compound  space group  case  experiment  theory  volume [Å³/atom]
TaGaAs  P4/nmm  -  -  r2SCAN+SOC  17
B3N2As  No. 119  at 2.5 GPa  -  r2SCAN meta-GGA  8
BaSe2S  No. 113  -  -  r2SCAN meta-GGA  28
MgB2SiN4  No. 121  -  -  r2SCAN+D3(BJ)-ATM  8
geikielite (MgTiO3)  -  -4.5% uniaxial strain along [0001]  unstrained MgTiO3 (R-3): volume = 10.26 Å³/atom (diffraction)  r2SCAN meta-GGA  10
In-La-Pt-Al compound InLaPt2Al2  No. 164  -  -  SevenNet-l3i5 (machine-learned potential)  20
RbAlBr3Cl3  No. 1  -  -  MACE-MPA-0 (machine-learned potential)  40
GaAl4PAs4  No. 44  at 6 GPa  -  rMS-RPBEl  21
BePb3S3Se  R3m  -  -  GGA-PBEsol  23
Pd-Au-In compound PdAuIn2  No. 123  -  -  r2SCAN meta-GGA  19
MgTiN2  Pmmn  -  -  DFT-LDA  12
strontium calcium iridium germanide (SrCaIr4Ge4)  No. 65  +1% biaxial strain in the (001) plane  -  optB88-vdW  19